Calculated properties

K2MnAlF7 (Imma) was studied in PBE+U, where its formation energy equals -3.40 eV per atom.
YPbPI2 (P-6m2) (at 2 GPa) was studied in PBE+D3(BJ), where its dilatation ΔV/V equals -9.033 %.
Within rev-vdW-DF2, PbWS3Se (P3m1) is found to have a density of states N(E) averaged over approximately EF ± 0.2 eV of 0.679 states/eV per atom.
Na (Im-3m) was studied in DFT-r2SCAN, where its mass density equals 1.012 g/cm³, its mean nearest-neighbour distance equals 3.659 angstrom, its unit cell dimension a equals 4.225 angstrom and its average Na-site bond length (8 nearest neighbors) equals 3.659 angstrom. In the lab, Na (Im-3m) shows a density of 0.97 g/cm³ (bcc) and a = 4.291 Å (cI2).
alpha2-Ti3Ga was studied in DFT-PBEsol, where its cell volume per atom equals 15.7 Å³/atom. Measurements on it find a volume of 16.54 Å³/atom (diffraction).
A sheet of W2S3Se was studied in vdW-DF-cx (remark: doubtful), where its ionization potential equals 5.43 eV.
Within MEAM (force field), SiC7 (P-43m) (remark: without LO-TO splitting) is found to have a highest Γ-point phonon frequency of 1151 cm^-1.
Within DFT-r2SCAN, scheelite strontium tungstate (I4_1/a) is found to have a reciprocal of the direction-averaged inverse hole effective mass of 2.509 m0.
Cs3ZnCl5 (I4/mcm) (+0.5% uniaxial strain along [100]) was studied in SevenNet-l3i5 (machine-learned potential), where its cell volume per atom equals 36.5 Å³/atom. Experiment gives unstrained Cs3ZnCl5 (I4/mcm) a volume of 34.39 Å³/atom (292 K, diffraction).
Within DFT-PBEsol, KLaZr2O6 (Amm2) is found to have a mass density of 5.401 g/cm³, a mean nearest-neighbour distance of 2.180 angstrom, a unit cell dimension a of 8.306 angstrom, a lattice parameter b of 5.790 angstrom, a length of lattice vector c of 5.836 angstrom and an average Zr-site bond length (6 nearest neighbors) of 2.079 angstrom.
TlCaCl3 (thallium calcium chloride) (Pm-3m) was studied in MACE-MPA-0 (machine-learned potential), where its cell volume per atom equals 31.6 Å³/atom.
AgLiNb2O6 (R3) (on the lattice of NaLiNb2O6) was studied in DFT-PBE (remark: doubtful), where its reciprocal of the direction-averaged inverse hole effective mass equals 1.934 m0.